Computed values

When Cu_Ni (site 1 of 2) in CaNi4O8 (R-3m, no. 166) (1 in every 8 substituted) is calculated with DFT (r2SCAN), the density of states within about 0.4 eV of the Fermi energy is 0.410 states/eV per atom, the DOS spin polarization near EF is 17.53 %, the total spin magnetic moment of the cell is 4.21 μB and the maximum atom-resolved spin moment is 1.625 μB.
We ran rVV10 on In_Ti in ZrTiSeTe3 (Pm, no. 6) (1 in every 4 substituted) and found that its density of states within about 0.4 eV of the Fermi energy is 0.400 states/eV per atom.
We ran DFT (r2SCAN) on Ir substituting for Ni in L12 Ni3Sn (Pm-3m) (8.33% Ir) and found that its density of states within about 0.4 eV of the Fermi energy is 0.831 states/eV per atom.
When a (110) slab of V2MoMn (F-43m, no. 216) (10.4-Å-thick slab) is calculated with WC, the calculated band gap Eg is 0.00 eV.
When La4Po3Te (Pm-3m) is calculated with rev-vdW-DF2, the density of states within about 0.4 eV of the Fermi energy is 0.598 states/eV per atom, the maximum zone-centre vibrational frequency of the computational cell is 133.2 cm^-1 and the energy relative to the composition-weighted average of LaPo and LaTe in their Fm-3m forms is 5.982 meV atom⁻¹.
We ran DFT (r2SCAN) on a (100) slab of TiPt4 (Imma, no. 74) (7.9-Å-thick slab) and found that its average nearest-neighbour interatomic distance is 2.590 Å, its film thickness measured between the outermost atomic centers is 6.483 Å and its minimum atomic pair distance r_min is 2.480 Å.
Experiment gives WSSe (P3m1) an optical gap of 1.9 eV (film, 1 layer, 0 K, photoluminescence). When WSSe (P-6m2, no. 187) is calculated with rev-vdW-DF2, the calculated largest gap near EF is 0.845 eV and the calculated highest occupied to lowest unoccupied eigenvalue gap is 0.845 eV.
We ran HISS on a sheet of HgI2 (I41/amd) (2 layers) and found that its EA is 4.31 eV.
When Ta4V4GaGe3 (P2/m, no. 10) is calculated with PET-OMat-S (machine-learned potential), the heat of formation is -0.25 eV/atom.
We ran DFT-PBEsol on Va_Se^{0} (site 2 of 2) in Zn6S3Se2Te (P3m1, no. 156) (simulation box of 36 atoms) and found that its calculated largest gap near EF is 0.217 eV and its calculated highest occupied to lowest unoccupied eigenvalue gap is 0.217 eV.
We ran MS0 on a (010) slab of MgZnSe2 (Pmc21, no. 26) (21.3-Å-thick slab) and found that its EA is 3.50 eV.
When Na4Cd4AsP3 (P-43m, no. 215) is calculated with PET-MAD-S 1.6 (machine-learned potential), the Voigt–Reuss–Hill shear modulus is 29.69 GPa, the isotropic Young's modulus in the Voigt–Reuss–Hill (VRH) scheme is 73.71 GPa, the maximum zone-centre vibrational frequency of the computational cell is 274.4 cm^-1, the energy relative to the composition-weighted average of NaCdAs and NaCdP in their F-43m forms is 1.737 meV atom⁻¹, the ν (Hill average) is 0.241 and the longitudinal sound velocity vl (polycrystalline) is 4.409 km/s.
We ran DFT-PBEsol on a (110) slab of Sc2Hf2N3 (C2/m, no. 12) (9.1-Å-thick slab) and found that its density of states within about 0.2 eV of the Fermi energy is 0.598 states/eV per atom.
We ran DFT-PBEsol on Sb_Sn in TaSnSe2 (P-6m2, no. 187) (1 in every 9 substituted) and found that its density of states within about 0.4 eV of the Fermi energy is 0.359 states/eV per atom.
When Va_Hf^{0} (12-fold site) in Hf5Zr3N2 (C2/c, no. 15) (supercell size: 40 atoms, reference: pure elements) is calculated with DFT-PBEsol, the defect formation enthalpy ΔHf is 2.74 eV.
We ran DFT (LDA) on the (100) surface of YRuSn3 (I4mm) (7.0 Å film) (remark: doubtful: the cell's symmetry or starting geometry may have kept it from a lower structure) and found that its density of states within about 0.2 eV of the Fermi energy is 0.751 states/eV per atom.
We ran DFT-PBEsol on Ru2Al3 (I4/mmm, no. 139) and found that its unit cell dimension a is 3.073 Å and its unit-cell edge length c is 14.26 Å.
We ran DFT (r2SCAN) on a (110) slab of α-cristobalite AlPO4 (10.2-Å-thick slab) (remark: doubtful) and found that its average nearest-neighbour interatomic distance is 1.565 Å, its film thickness measured between the outermost atomic centers is 6.693 Å and its minimum atomic pair distance r_min is 1.506 Å.
We ran GW (G₀W₀@r²SCAN) on a neutral F interstitial in K2IrF6 (P-3m1) (27-atom cell) (remark: doubtful) and found that its calculated largest gap near EF is 3.659 eV.
When undoped GaN (adamantine) is measured, the band gap is 3.4 eV (300 K). We ran DD-r²SCANH on Cr substituting for Ga in rock-salt GaN (Fm-3m) (1 in 27) and found that its calculated largest gap near EF is 2.377 eV, its calculated highest occupied to lowest unoccupied eigenvalue gap is 2.377 eV, its total spin magnetic moment of the cell is 3 μB and its maximum atom-resolved spin moment is 2.686 μB.
When FeIr2Co4 (Amm2, no. 38) is calculated with DFT-PBEsol, the cell volume per atom is 11.6 Å³/atom.
When PbCdSnS3 (P3m1, no. 156) is calculated with DFT (r2SCAN), the electron effective mass m* is 0.27 m_0.
When O_i^{0} in Li3BaNb4O12 (Im-3, no. 204) (simulation box of 40 atoms) is calculated with DFT (r2SCAN), the largest host-atom relaxation distance is 0.969 Å.
When Va_Pd^{0} (site 1 of 4) in Ca3Pd8Au (Cm, no. 8) (supercell size: 36 atoms, reference: pure elements) is calculated with rev-vdW-DF2 (remark: doubtful: it includes the strain energy of another functional's geometry), the defect formation enthalpy ΔHf is 1.30 eV.